First-principles data

| formula | space group | system | experiment | theory | remark | result |
|---|---|---|---|---|---|---|
| VWS2Se2 | P3m1 | constrained to the TaWS2Se2 lattice | - | r2SCAN+rVV10 | - | average DOS within approximately ±0.2 eV of the Fermi level 0.120 states/eV per atom; spin polarization around the Fermi energy 13.83 %; highest spin magnetic moment among all atomic sites 1.139 μ_B |
| Si5Ge3Sn2 | R3m | -1.5% biaxial strain in the (0001) plane | - | WC | - | average DOS within approximately ±0.2 eV of the Fermi level 0.091 states/eV per atom |
| IrCo$_2$Ag | No. 156 | - | - | revPBE | - | average DOS within approximately ±0.2 eV of the Fermi level 0.860 states/eV per atom; mean Fermi speed 3.357 10⁵ m/s; spin polarization around the Fermi energy -16.57 %; highest spin magnetic moment among all atomic sites 1.808 μ_B |
| W$_2$NbCN$_2$ | No. 6 | - | - | LDA | - | average DOS within approximately ±0.2 eV of the Fermi level 0.353 states/eV per atom |
| CaCu5-type LaNi$_5$ | - | - | - | r2SCAN | - | average DOS within approximately ±0.2 eV of the Fermi level 0.711 states/eV per atom; spin polarization around the Fermi energy -56.63 %; highest spin magnetic moment among all atomic sites 0.435 μ_B |
| NbSn$_2$Se$_6$ | No. 12 | - | - | PBE+D3(BJ) | - | average DOS within approximately ±0.2 eV of the Fermi level 0.264 states/eV per atom |
| CoCu | Cmmm | - | - | LDA | - | average DOS within approximately ±0.2 eV of the Fermi level 0.989 states/eV per atom; mean Fermi speed 3.334 10⁵ m/s; spin polarization around the Fermi energy -67.73 %; highest spin magnetic moment among all atomic sites 1.630 μ_B |
| ReSeTe | - | sheet | - | RPBE | - | average DOS within approximately ±0.2 eV of the Fermi level 0.719 states/eV per atom |
| InAlO$_3$ | No. 221 | under an applied pressure of 3 GPa | - | PBE | - | average DOS within approximately ±0.2 eV of the Fermi level 0.247 states/eV per atom |
| ScTaN$_2$ | No. 194 | - | - | revTPSS | - | average DOS within approximately ±0.2 eV of the Fermi level 0.015 states/eV per atom |
| Mg$_2$Co$_3$Ni$_3$C$_2$ | No. 115 | - | - | LDA | - | average DOS within approximately ±0.2 eV of the Fermi level 0.560 states/eV per atom |
| TaWSi$_2$C$_4$ | No. 156 | (0001) plane strained biaxially by -2.4% | - | SCAN | - | average DOS within approximately ±0.2 eV of the Fermi level 0.389 states/eV per atom |
| BaCrSb2 | I4/mmm | +0.8% uniaxial strain along [001] | - | PBEsol | - | average DOS within approximately ±0.2 eV of the Fermi level 0.726 states/eV per atom; highest spin magnetic moment among all atomic sites 3.094 μ_B; E$_{strain}$ 0.170 meV atom⁻¹; longitudinal stress in uniaxial tension (+) or compression (−) 0.330 GPa |
| V$_2$AlGaO$_6$ | No. 146 | - | - | LDA | - | average DOS within approximately ±0.2 eV of the Fermi level 0.590 states/eV per atom; spin polarization around the Fermi energy -4.58 %; highest spin magnetic moment among all atomic sites 0.990 μ_B |
| TiSi | No. 65 | - | - | PBE | - | average DOS within approximately ±0.2 eV of the Fermi level 0.602 states/eV per atom |
| Sc2AlGaAs4 | P4/mmm | - | - | MS2 | - | average DOS within approximately ±0.2 eV of the Fermi level 0.322 states/eV per atom |
| Cd2ZnO3 | Immm | - | - | PBEsol | doubtful | average DOS within approximately ±0.2 eV of the Fermi level 0.030 states/eV per atom |
| TiNiSi2 | Pmn21 | -0.8% biaxial strain in the (001) plane | - | PBE | - | average DOS within approximately ±0.2 eV of the Fermi level 0.360 states/eV per atom |
| W3Mn3Pt2 | P-6m2 | +1.5% biaxial strain in the (11-20) plane | - | LAK | - | average DOS within approximately ±0.2 eV of the Fermi level 0.816 states/eV per atom |
| D023 ZrAl$_3$ | No. 139 | - | Young's modulus 196 GPa (tetragonal), C11 208.8 GPa (295 K), C12 70.5 GPa (295 K), C13 49.1 GPa (295 K) | PBE | - | average DOS within approximately ±0.2 eV of the Fermi level 0.272 states/eV per atom; Voigt–Reuss–Hill shear modulus 84.22 GPa; Young's modulus (Voigt–Reuss–Hill average) 198.5 GPa; elastic stiffness coefficient c$_{11}$ 209.3 GPa; elastic stiffness coefficient c$_{12}$ 64.88 GPa; elastic stiffness coefficient c$_{13}$ 44.08 GPa |
| TaW$_4$ | No. 166 | - | - | PBEsol | - | average DOS within approximately ±0.2 eV of the Fermi level 0.383 states/eV per atom |
| MoN | No. 194 | (0001) plane strained biaxially by +1.6% | - | revPBE | - | average DOS within approximately ±0.2 eV of the Fermi level 0.394 states/eV per atom |
| MgPdGa6 | P4/mmm | - | - | PBE | - | average DOS within approximately ±0.2 eV of the Fermi level 0.308 states/eV per atom |
| FePtB | No. 46 | lattice parameters set to FeNiB values | - | PBEsol | - | average DOS within approximately ±0.2 eV of the Fermi level 0.765 states/eV per atom; spin polarization around the Fermi energy -34.66 %; highest spin magnetic moment among all atomic sites 1.331 μ_B |
| Ni$_2$GeSi | No. 26 | - | - | PBE+rVV10L | - | average DOS within approximately ±0.2 eV of the Fermi level 0.297 states/eV per atom |
| Ir2GeSi | P21 | +0.75% biaxial strain in the (001) plane | - | PBE | doubtful | average DOS within approximately ±0.2 eV of the Fermi level 0.124 states/eV per atom |
| Zr$_3$Cu | No. 221 | - | - | LDA | - | average DOS within approximately ±0.2 eV of the Fermi level 1.252 states/eV per atom; mean Fermi speed 2.904 10⁵ m/s |
| rock-salt TaC | Fm-3m | - | - | rev-vdW-DF2 | - | average DOS within approximately ±0.2 eV of the Fermi level 0.321 states/eV per atom; mean Fermi speed 9.451 10⁵ m/s |
| zinc-blende GaBi | F-43m | - | - | r2SCAN | - | average DOS within approximately ±0.2 eV of the Fermi level 0.080 states/eV per atom |
| Ca$_2$CuO$_2$Cl$_2$ | No. 139 | - | - | LDA | - | average DOS within approximately ±0.2 eV of the Fermi level 0.129 states/eV per atom |
| Ti$_3$AlN$_4$ | No. 12 | - | - | PBEsol | - | average DOS within approximately ±0.2 eV of the Fermi level 0.395 states/eV per atom |
| Mo$_2$Al$_2$Cu | No. 107 | - | - | PBEsol | - | average DOS within approximately ±0.2 eV of the Fermi level 0.665 states/eV per atom |